Calculated properties

At the r2SCAN+rVV10 level, La$_2$CaGeO$_6$ (space group R$\bar{3}$, No. 148) shows an E$_{form}$ of -3.2 eV atom⁻¹.
According to r²SCAN, Be$_2$AuZr$_2$ (space group P4/mbm, No. 127) has an E$_{form}$ of -0.4 eV atom⁻¹.
According to r²SCAN, TiScP (space group P4/nmm, No. 129) (nonmagnetic calculation) has an E$_{form}$ of -1.2 eV atom⁻¹.
At the r²SCAN level, MnP-type IrSi shows an E$_{form}$ of -0.7 eV atom⁻¹. When IrSi (Pnma) is measured, the formation enthalpy is -134 kJ/mol (298 K).
At the r²SCAN level, Ta$_3$YC$_4$ (space group Cmmm, No. 65) shows an E$_{form}$ of -0.6 eV atom⁻¹.
According to HSE06, rutile GeO$_2$ has an E$_{form}$ of -1.7 eV atom⁻¹. Measurements on it find a formation enthalpy of -2.004 eV/atom (298.15 K).
At the r²SCAN level, Nb$_5$Ta (space group Cmmm, No. 65) shows an E$_{form}$ of 0.0 eV atom⁻¹.
At the r²SCAN level, MgGa2HfN4 (space group I-42m) shows an E$_{form}$ of -1.0 eV atom⁻¹.
At the r²SCAN level, wurtzite-derived Mg$_2$SbN$_3$ shows an E$_{form}$ of -0.5 eV atom⁻¹.
At the r²SCAN level, Al$_2$Cr$_5$C$_3$ (space group R$\bar{3}$m, No. 166) shows an E$_{form}$ of -0.1 eV atom⁻¹.
According to r2SCAN+rVV10, Pt3PbSnSe2 (space group R-3m) (no spin) has an E$_{form}$ of -0.3 eV atom⁻¹.
At the r²SCAN level, ordered Hf$_{0.25}$Ti$_{0.75}$C (space group Pm$\bar{3}$m, No. 221) shows an E$_{form}$ of -1.0 eV atom⁻¹.
At the r2SCAN+U level, V$_2$Ti$_2$O$_7$ (space group C2/m, No. 12) shows an E$_{form}$ of -2.9 eV atom⁻¹.
At the r²SCAN level, Tb$_2$BC (space group C2/m, No. 12) shows an E$_{form}$ of -0.5 eV atom⁻¹.
According to r²SCAN, LaAgZnAs2 (space group P3m1) has an E$_{form}$ of -0.8 eV atom⁻¹.
According to r2SCAN+rVV10, Sc$_2$MgS$_4$ thiospinel has an E$_{form}$ of -2.1 eV atom⁻¹.
At the HSE06 level, Ca2Mn3O8 (space group C2/m) shows an E$_{form}$ of -2.2 eV atom⁻¹.
At the r²SCAN level, Ga$_3$Mn$_2$ (space group P4/m, No. 83) shows an E$_{form}$ of -0.2 eV atom⁻¹.
According to r2SCAN+U, Ni$_2$O$_5$S (space group I4$_1$/amd, No. 141) has an E$_{form}$ of -1.4 eV atom⁻¹.
According to r2SCAN+rVV10, NbAg$_3$Se$_4$ (space group P$\bar{4}$3m, No. 215) has an E$_{form}$ of -0.4 eV atom⁻¹.
According to r²SCAN, cubic CeMnNi4 (space group F-43m, no. 216) has an E$_{form}$ of -0.3 eV atom⁻¹.
At the r2SCAN+rVV10 level, IrSr$_2$O$_5$ (space group Pna2$_1$, No. 33) shows an E$_{form}$ of -2.1 eV atom⁻¹.
At the r²SCAN level, AlCuPt$_2$ (space group P4/mmm, No. 123) shows an E$_{form}$ of -0.7 eV atom⁻¹.
At the r²SCAN level, Sn$_6$Zn$_3$Ca$_2$ (space group Cmcm, No. 63) shows an E$_{form}$ of -0.3 eV atom⁻¹.
At the r²SCAN level, Sn$_2$Sc (space group I4$_1$/amd, No. 141) shows an E$_{form}$ of -0.5 eV atom⁻¹.
According to r²SCAN, CaLaMgSbO6 (space group Pc) (no spin) has an E$_{form}$ of -2.9 eV atom⁻¹.
At the r2SCAN+U level, In$_2$CoO$_4$ (space group Fd$\bar{3}$m, No. 227) shows an E$_{form}$ of -1.7 eV atom⁻¹.
According to r²SCAN, Ti3MoIr2 (space group Cmmm) has an E$_{form}$ of -0.8 eV atom⁻¹.
According to r²SCAN, SnPd$_5$Mn$_2$ (space group Pbam, No. 55) has an E$_{form}$ of -0.5 eV atom⁻¹.
At the r2SCAN+rVV10 level, AlZnSbTe (space group Pmn2$_1$, No. 31) shows an E$_{form}$ of -0.4 eV atom⁻¹.
According to r²SCAN, Zn$_2$Ca$_6$N (space group Fm$\bar{3}$m, No. 225) has an E$_{form}$ of -0.4 eV atom⁻¹.
At the r²SCAN level, Ni$_4$Zr$_3$Sb$_4$ (space group I$\bar{4}$2m, No. 121) shows an E$_{form}$ of -0.7 eV atom⁻¹.